First-principles data

Ag₂Au₆InSb (No. 5); PBEsol; lattice constant a 5.029 Å; lattice constant b 14.87 Å; lattice constant c 5.016 Å; density 15.05 g/cm³; mean distance to the nearest neighbour 2.893 Å; β of the conventional cell 106.0 °
Sn₂Si₄C₅Ge (No. 25), pressure: 15 GPa; r2SCAN; lattice constant a 3.220 Å; lattice constant b 10.05 Å; lattice constant c 4.603 Å; density 5.378 g/cm³; mean distance to the nearest neighbour 1.946 Å; shortest distance from Ge to its first shell of neighbours 2.216 Å
FeAlSn (No. 107), biaxial ε_∥ = +0.75%, (001) plane; PBEsol; lattice constant a 3.301 Å; lattice constant c 8.434 Å; density 7.282 g/cm³; mean distance to the nearest neighbour 2.617 Å; shortest distance from Fe to its first shell of neighbours 2.615 Å; longest distance from Fe to its first shell of neighbours 3.301 Å
Ca₂CdPSb (No. 36), +0.5% axial strain in the [100] direction; r2SCAN; lattice constant a 4.391 Å; lattice constant b 16.28 Å; lattice constant c 7.589 Å; density 4.226 g/cm³; mean distance to the nearest neighbour 2.794 Å; shortest distance from Ca to its first shell of neighbours 2.855 Å
Ti₄Mn₃Ru (No. 47); PBEsol; lattice constant a 2.974 Å; lattice constant b 4.217 Å; lattice constant c 8.369 Å; density 7.236 g/cm³; mean distance to the nearest neighbour 2.542 Å; shortest distance from Ru to its first shell of neighbours 2.580 Å
AuAg (No. 11); PBEsol; lattice constant a 2.835 Å; lattice constant b 4.744 Å; lattice constant c 5.002 Å; density 15.05 g/cm³; mean distance to the nearest neighbour 2.835 Å; β of the conventional cell 90.26 °
AgInTe₂ (No. 122), pressure: 3 GPa; HSE06; lattice constant a 6.390 Å; lattice constant c 12.56 Å; density 6.189 g/cm³; mean distance to the nearest neighbour 2.745 Å; shortest distance from Ag to its first shell of neighbours 2.739 Å; longest distance from Ag to its first shell of neighbours 2.739 Å; vs measured: AgInTe2 (chalcopyrite, I-42d) at ambient pressure: a = 6.42, c = 12.59 Å (298 K), density 6.12 g/cm³ (X-ray)
NiCu₆Zn (No. 123), biaxial ε_∥ = -0.75%, (001) plane; r2SCAN; lattice constant a 5.047 Å; lattice constant c 3.610 Å; density 9.125 g/cm³; mean distance to the nearest neighbour 2.505 Å; shortest distance from Ni to its first shell of neighbours 2.520 Å; longest distance from Ni to its first shell of neighbours 2.524 Å
C₅H₅ClIN (No. 11); HSE06+D3; lattice constant a 6.899 Å; lattice constant b 6.588 Å; lattice constant c 8.499 Å; density 2.128 g/cm³; mean distance to the nearest neighbour 1.243 Å; β of the conventional cell 102.8 °
In₂Al₂Ga₂Te₅Se (No. 8), +3% axial strain in the [010] direction; HSE06+D3; lattice constant a 17.68 Å; lattice constant b 4.229 Å; lattice constant c 10.74 Å; density 4.874 g/cm³; mean distance to the nearest neighbour 2.615 Å; shortest distance from Ga to its first shell of neighbours 2.426 Å
MgTaIr2 (Fm-3m); r2SCAN; lattice constant a 6.285 Å; density 15.78 g/cm³; mean distance to the nearest neighbour 2.722 Å
CFN (No. 107), pressure: 4 GPa; HSE06+D3; lattice constant a 3.931 Å; lattice constant c 5.137 Å; density 1.884 g/cm³; mean distance to the nearest neighbour 1.184 Å; mean distance from the F site to its first shell of neighbours 1.250 Å
CaZnGe (P63/mmc); r2SCAN; lattice constant a 4.262 Å; lattice constant c 8.275 Å; density 4.544 g/cm³; mean distance to the nearest neighbour 2.712 Å
Bi₈Te₃ (No. 166), pressure: 4 GPa; r2SCAN; lattice constant a 4.415 Å; lattice constant c 64.07 Å; density 9.463 g/cm³; mean distance to the nearest neighbour 3.052 Å; shortest distance from Bi to its first shell of neighbours 3.024 Å; longest distance from Bi to its first shell of neighbours 3.206 Å
LaTaN₂O (No. 69), -1.5% axial strain in the [100] direction; r2SCAN; lattice constant a 7.797 Å; lattice constant b 8.059 Å; lattice constant c 8.298 Å; density 9.271 g/cm³; mean distance to the nearest neighbour 2.139 Å; shortest distance from O to its first shell of neighbours 2.015 Å
Ga₆AlN₂P₅ (No. 8); r2SCAN; lattice constant a 12.10 Å; lattice constant b 3.684 Å; lattice constant c 10.93 Å; density 4.300 g/cm³; mean distance to the nearest neighbour 2.169 Å; β of the conventional cell 95.08 °
ordered In₀.₅Ga₀.₂₅Al₀.₂₅Sb (No. 38); r2SCAN; lattice constant a 4.496 Å; lattice constant b 8.983 Å; lattice constant c 12.71 Å; density 5.263 g/cm³; mean distance to the nearest neighbour 2.719 Å; shortest distance from Sb to its first shell of neighbours 2.683 Å
CdAl₄Sb₄S (No. 160); HSE06; lattice constant a 4.338 Å; lattice constant c 52.72 Å; density 4.288 g/cm³; mean distance to the nearest neighbour 2.583 Å
cinnabar-type HgO; rev-vdW-DF2 (remark: doubtful); lattice constant a 3.624 Å; lattice constant c 8.780 Å; mean distance to the nearest neighbour 2.080 Å; vs measured: a = 3.577, c = 8.681 Å (trigonal)
C (No. 12); r2SCAN; lattice constant a 7.045 Å; lattice constant b 2.515 Å; lattice constant c 4.283 Å; density 3.273 g/cm³; mean distance to the nearest neighbour 1.520 Å; β of the conventional cell 105.4 °; vs measured: C (fcc): density 3.515 g/cm³
Ba₃Sn₅ (No. 63), biaxial ε_∥ = +1%, (001) plane; r2SCAN; lattice constant a 11.22 Å; lattice constant b 9.219 Å; lattice constant c 11.17 Å; density 5.783 g/cm³; mean distance to the nearest neighbour 3.220 Å; shortest distance from Ba to its first shell of neighbours 3.501 Å; vs measured: Ba3Sn5 (Cmcm): a = 10.995, b = 8.987, c = 11.176 Å (diffraction, on the paper's own axes)
Mg3Ag2P2S (P4/mmm), at 4 GPa; r2SCAN; lattice constant a 3.823 Å; lattice constant c 9.388 Å; density 4.632 g/cm³; mean distance to the nearest neighbour 2.596 Å; shortest distance from Ag to its first shell of neighbours 2.703 Å; longest distance from Ag to its first shell of neighbours 2.975 Å
CaIrPb₂ (No. 63); r2SCAN; lattice constant a 4.383 Å; lattice constant b 11.06 Å; lattice constant c 8.007 Å; density 11.06 g/cm³; mean distance to the nearest neighbour 2.907 Å; shortest distance from Ir to its first shell of neighbours 2.837 Å
SrAgSn (No. 187); r2SCAN; lattice constant a 4.907 Å; lattice constant c 4.000 Å; density 6.256 g/cm³; mean distance to the nearest neighbour 3.044 Å
GeO₂ (No. 12), +0.5% axial strain in the [001] direction; HSE06; lattice constant a 11.11 Å; lattice constant b 15.59 Å; lattice constant c 9.433 Å; density 2.645 g/cm³; mean distance to the nearest neighbour 1.728 Å; shortest distance from O to its first shell of neighbours 1.717 Å; vs measured: unstrained GeO2 (rutile, P42/mnm): density 6.2777 g/cm³ (298 K, X-ray density)
BaSnBi₂ (No. 63), biaxial ε_∥ = +3%, (100) plane; r2SCAN; lattice constant a 4.687 Å; lattice constant b 12.93 Å; lattice constant c 9.472 Å; density 7.801 g/cm³; mean distance to the nearest neighbour 3.325 Å; shortest distance from Ba to its first shell of neighbours 3.628 Å
Hf₃Zr₂Co₂ (No. 12); PBEsol; lattice constant a 10.87 Å; lattice constant b 3.227 Å; lattice constant c 7.988 Å; density 10.82 g/cm³; mean distance to the nearest neighbour 2.556 Å; β of the conventional cell 113.7 °
B2Al5As4Bi3 (R3m), at 2 GPa; r2SCAN; lattice constant a 4.004 Å; lattice constant c 69.94 Å; density 5.557 g/cm³; mean distance to the nearest neighbour 2.409 Å; shortest distance from B to its first shell of neighbours 2.349 Å; longest distance from B to its first shell of neighbours 2.435 Å
KLaAs (Imm2), at 4 GPa; r2SCAN; lattice constant a 4.408 Å; lattice constant b 4.742 Å; lattice constant c 16.42 Å; density 4.894 g/cm³; mean distance to the nearest neighbour 3.058 Å; shortest distance from As to its first shell of neighbours 2.948 Å
CsCl-type PbTe, pressure: 3 GPa; r2SCAN; lattice constant a 3.906 Å; density 9.331 g/cm³; mean distance to the nearest neighbour 3.382 Å; shortest distance from Te to its first shell of neighbours 3.382 Å; longest distance from Te to its first shell of neighbours 3.382 Å; change in volume -6.044 %; vs measured: PbTe (altaite, Fm-3m) at ambient pressure: density 8.2 g/cm³ (specific gravity)
Ir2In5 (C2/c); r2SCAN; lattice constant a 14.28 Å; lattice constant b 5.271 Å; lattice constant c 7.883 Å; density 11.01 g/cm³; mean distance to the nearest neighbour 2.724 Å; β of the conventional cell 102.9 °
Sc₅FeAg₄ (No. 123); PBEsol; lattice constant a 3.231 Å; lattice constant c 17.50 Å; density 6.472 g/cm³; mean distance to the nearest neighbour 2.851 Å